{"formula": "Sr2PbTi3O9", "sg": "P4/mmm", "case": "+1% biaxial strain in the (001) plane, other dimensions held", "xc": "mBJ", "theoretical band gap [eV]": 2.77}
{"formula": "TiSi3O8", "sg": "C2/m", "xc": "DFT-r2SCAN", "theoretical band gap [eV]": 2.22}
{"formula": "Hg4Cr2As3I3", "sg": "Pm", "case": "-0.75% biaxial strain in the (100) plane", "xc": "DFT (LDA)", "theoretical band gap [eV]": 0.00}
{"formula": "GeSc2SeTe3", "case": "sheet, -0.5% biaxial strain in its plane", "xc": "LDA+SOC", "theoretical band gap [eV]": 0.00}
{"formula": "InAlN2", "sg": "P3m1", "case": "+1.5% uniaxial strain along [0001], other dimensions held", "xc": "GW (G0W0@PBE)", "theoretical band gap [eV]": 1.52, "experiment": "Al0.5In0.5N (alloy, wurtzite, P63mc): optical gap = 2.56 eV (film, sputtered on sapphire, degenerate n-type 10^20-10^21 cm-3, Burstein-Moss shifted)"}
{"formula": "CoBi2Te4", "case": "sheet", "xc": "DFT-PBE", "theoretical band gap [eV]": 0.00}
{"formula": "ordered Hf0.5Zr0.5N", "sg": "P-3m1, No. 164", "xc": "SCAN", "theoretical band gap [eV]": 0.00}
{"formula": "Ge2Si", "sg": "P3m1, No. 156", "case": "(0001) biaxial strain, ε = +1.5%", "xc": "HSE06@PBE", "theoretical band gap [eV]": 0.75}
{"formula": "SrC2N2Te2", "sg": "C2/c, No. 15", "xc": "HSE06@PBE", "theoretical band gap [eV]": 3.24}
{"formula": "chalcopyrite CuInTe2", "case": "(110) in-plane biaxial strain of +2.25%, no out-of-plane cell relaxation", "xc": "PBE+D4", "theoretical band gap [eV]": 0.00, "experiment": "unstrained CuInTe2 (I-42d): band gap = 0.98 eV"}
{"formula": "BiSbS3", "sg": "C2", "case": "+3.6% biaxial strain in the (100) plane", "xc": "DFT-r2SCAN", "theoretical band gap [eV]": 1.44}
{"formula": "CdZnSSe", "sg": "P3m1, No. 156", "case": "applied [0001]–[11-20] shear of +3.38%", "xc": "GLLB-SC", "theoretical band gap [eV]": 1.41, "experiment": "Cd0.5Zn0.5S0.5Se0.5 (wurtzite, P63mc): band gap = 2.45 eV (film, 300 K, optical transmission)"}